First-principles data

[PBEsol] cubic Ba4GeBr4 [No. 215]: formation energy = -1.5 eV/atom
[PET-OMat-S (machine-learned potential)] monoclinic ordered GaAs0.8Sb0.2 [No. 8]: formation energy = -0.3 eV/atom
[PBEsol] monoclinic BiSbS3 [No. 5] (remark: doubtful: it relaxed to a cell whose proportions differ from the given one's by over 8%): formation energy = -0.3 eV/atom
[PBEsol] trigonal TiSiC2 [No. 156]: formation energy = -0.1 eV/atom
[PBE] hexagonal NaAg3Al [No. 191]: formation energy = -0.1 eV/atom
[MACE-MPA-0 (machine-learned potential)] ScBN2 [P-6m2] (remark: doubtful: it includes the strain energy of another functional's geometry): formation energy = 0.1 eV/atom
[MACE-MPA-0 (machine-learned potential)] tetragonal Sr2PbHfO6 [No. 123]: formation energy = -2.6 eV/atom
[r2SCAN+rVV10] Re2SSe3 [P3m1] (remark: doubtful: it includes the strain energy of another functional's geometry): formation energy = -0.2 eV/atom
[PBEsol] YSc4InN6 [C2/m]: formation energy = -1.6 eV/atom
[MACE-MPA-0 (machine-learned potential)] tetragonal ordered Hf0.5Zr0.25Ti0.25S2 [No. 111]: formation energy = -1.2 eV/atom
[PBEsol] W3SnSe6Te2 [P-6m2] (remark: doubtful: it includes the strain energy of another functional's geometry): formation energy = -0.3 eV/atom
[r²SCAN] orthorhombic Mo3ReS8 [No. 44] (remark: doubtful: it includes the strain energy of another functional's geometry): formation energy = -0.8 eV/atom
[PBE] B2 CoHf: formation energy = -0.4 eV/atom [experiment: formation enthalpy -85.7 kJ/mol (by direct synthesis calorimetry)]
[rSCAN] cubic InC [No. 225]: formation energy = 1.4 eV/atom
[PBE] YV2Fe5Co5 [Imm2]: formation energy = -0.1 eV/atom
[optB88-vdW] ScV2N2Br [P-6m2]: formation energy = -1.1 eV/atom
[PBE+U] monoclinic ordered Ta0.25Nb0.75VO5 [No. 6]: formation energy = -2.8 eV/atom
[PBEsol] orthorhombic BaSr2Ru3O9 [No. 65] (remark: doubtful: it includes the strain energy of another functional's geometry): formation energy = -1.8 eV/atom
[PBEsol] monoclinic Ga2Al2N3As [No. 6]: formation energy = -0.6 eV/atom
[revPBE] ZrSSe, 2D slab: formation energy = -1.4 eV/atom
[PBE] monoclinic MgZn2O3 [No. 8], ordered Cm structure with 50% unlike-atom pairs (remark: doubtful: it includes the strain energy of another functional's geometry): formation energy = -1.8 eV/atom
[SevenNet-l3i5 (machine-learned potential)] trigonal RuCoNiAl6 [No. 156]: formation energy = -0.4 eV/atom
[PBEsol] rhombohedral TiPdSi4 [No. 166]: formation energy = -0.4 eV/atom
[MACE-MPA-0+D3(BJ) (machine-learned potential)] spinel CdGa2O4: formation energy = -1.9 eV/atom [experiment: formation enthalpy -324.1 kcal/mol (298 K)]
[PBE] orthorhombic KLiAgI3 [No. 25]: formation energy = -1.1 eV/atom
[PBE] cubic Mn4P [No. 221] (remark: not the ground state): formation energy = 0.4 eV/atom
[r²SCAN] tetragonal La3Si2F [No. 115] (remark: doubtful: it includes the strain energy of another functional's geometry): formation energy = -1.3 eV/atom
[PBE+D3(BJ)] trigonal ordered W0.5Mo0.5SSe [No. 156]: formation energy = -0.8 eV/atom
[SevenNet-0 (machine-learned potential)] cubic spinel Ge3N4: formation energy = 0.0 eV/atom [experiment: Ge3N4 (phase not stated): formation enthalpy -15.7 kcal/mol (298 K)]
[LDA] LaCd4 [I4/mmm]: formation energy = -0.3 eV/atom
[MACE-MPA-0 (machine-learned potential)] hexagonal MoTaN2 [No. 187]: formation energy = -0.6 eV/atom
[PET-MAD-S 1.6 (machine-learned potential)] monoclinic TiHfCN [No. 8]: formation energy = -1.6 eV/atom